Computed values

vdW-DF3-opt2 predicts that α-BaZn2As2 in Pnma has a volume of 23 Å^3/atom. Experiment gives it a volume of 23.19 Å³/atom (diffraction). revPBE gives B2 YAu a volume of 24 Å^3/atom. Experimentally, YAu (Pm-3m) has a volume of 22.54 Å³/atom (diffraction). PBE+D3 predicts that tetragonal cadmium diphosphide has a volume of 23 Å^3/atom. In the lab, it shows a volume of 23.04 Å³/atom (diffraction). OFR2 predicts that ZrIr in Pm-3m has a volume of 18 Å^3/atom. As measured, ZrIr (Pm-3m) has a volume of 18.26 Å³/atom (diffraction). optB88-vdW predicts that Nb5Ga3 in I4/mcm has a volume of 17 Å^3/atom. Experimentally, it has a volume of 16.78 Å³/atom (diffraction). r2SCAN+rVV10 predicts that ruthenium dioxide in Pa-3 has a volume of 9 Å^3/atom. When RuO2 (P42/mnm) is measured, the volume is 10.45 Å³/atom (diffraction). vdW-DF3-opt2 gives K2ReH9 in P-62m a volume of 12 Å^3/atom. In experiments on K2ReH9 (P-62m), the volume is 12.23 Å³/atom (diffraction). revPBE gives α-antimony tetroxide a volume of 14 Å^3/atom. Experiment gives SbO2 (Pna21) a volume of 12.90 Å³/atom (diffraction). HSEsol gives LaAgSb2 in P4/nmm a volume of 26 Å^3/atom. OFR2 predicts that zinc-blende CdSe in F-43m has a volume of 28 Å^3/atom. In the lab, CdSe (P63mc) shows a volume of 28.05 Å³/atom (diffraction). LDA predicts that NaV2O5 in Pmmn has a volume of 11 Å^3/atom. As measured, it has a volume of 12.25 Å³/atom (295 K, diffraction). B3LYP gives cubic double perovskite barium magnesium tungstate a volume of 14 Å^3/atom. As measured, Ba2MgWO6 (Fm-3m) has a volume of 13.32 Å³/atom (diffraction). HSE predicts that PdPb2 in I4/mcm has a volume of 23 Å^3/atom. As measured, it has a volume of 22.95 Å³/atom (diffraction). RPBE predicts that ZrTe3O8 in Ia-3 has a volume of 18 Å^3/atom. Measurements on it find a volume of 15.06 Å³/atom (293 K, diffraction). vdW-DF3-opt2 gives tantalum pentachloride in C2/m a volume of 26 Å^3/atom. In the lab, it shows a volume of 26.38 Å³/atom (193 K, diffraction). revPBE+D3 gives Ba3Gd2P4S16 in Pbcn a volume of 24 Å^3/atom. When Ba3Gd2P4S16 (Pbcn) is measured, the volume is 24.87 Å³/atom (293 K, diffraction). GGA-PBEsol predicts that alpha-Al2O3 in R-3c has a volume of 9 Å^3/atom. Experiment gives it a volume of 8.53 Å³/atom (diffraction). LDA gives Pb4V2O4(Se2O5)(SeO3)4 in Fdd2 a volume of 14 Å^3/atom. As measured, it has a volume of 15.07 Å³/atom (296 K, diffraction). revPBE predicts that pyrite-type silicon diphosphide has a volume of 16 Å^3/atom. Experiment gives SiP2 (Pa-3) a volume of 15.28 Å³/atom (diffraction). HSE06+D3 predicts that anatase TiO2 in I41/amd has a volume of 11 Å^3/atom. Measurements on TiO2 (I41/amd) find a volume of 11.36 Å³/atom (diffraction). PBE0 predicts that rock-salt silver fluoride in Fm-3m has a volume of 16 Å^3/atom. Experimentally, it has a volume of 14.89 Å³/atom (diffraction). r2SCAN-L gives HfAu3 in Pmmn a volume of 18 Å^3/atom. MACE-MPA-0 (a learned potential that was trained on PBE), at its own relaxed structure and not DFT's gives CsCl-type cesium iodide a volume of 51 Å^3/atom. In experiments on it, the volume is 47.62 Å³/atom (diffraction). r²SCAN gives Cu3SbSe4 in I-42m a volume of 23 Å^3/atom. Experimentally, Cu3SbSe4 (I-42m) has a volume of 22.59 Å³/atom (diffraction). vdW-DF-cx predicts that Mn3Al2Si3O12 in Ia-3d has a volume of 10 Å^3/atom. As measured, Mn3Al2Si3O12 (Ia-3d) has a volume of 9.78 Å³/atom (156 K, diffraction). LDA gives Pt2Al3 in P-3m1 a volume of 16 Å^3/atom. BLYP gives niobium pentaiodide in P-1 (remark: it relaxed far from the starting structure) a volume of 185 Å^3/atom. When NbI5 (P-1) is measured, the volume is 37.95 Å³/atom (diffraction). vdW-DF-cx predicts that cerium monosilicide in Pnma has a volume of 23 Å^3/atom. Measurements on it find a volume of 24.42 Å³/atom (diffraction). r²SCAN gives CaZn2P2 in P-3m1 a volume of 19 Å^3/atom. Measurements on it find a volume of 19.31 Å³/atom (diffraction). revTPSS gives LaIr2 in Fd-3m a volume of 19 Å^3/atom. Experiment gives it a volume of 18.92 Å³/atom (diffraction). PET-OMat (a learned potential that was trained on PBE), at its own relaxed structure and not DFT's gives terbium diboride in P6/mmm a volume of 12 Å^3/atom. When it is measured, the volume is 12.20 Å³/atom (diffraction). rev-vdW-DF2 gives orthorhombic VIr a volume of 14 Å^3/atom. In experiments on VIr (Cmmm), the volume is 13.67 Å³/atom (diffraction).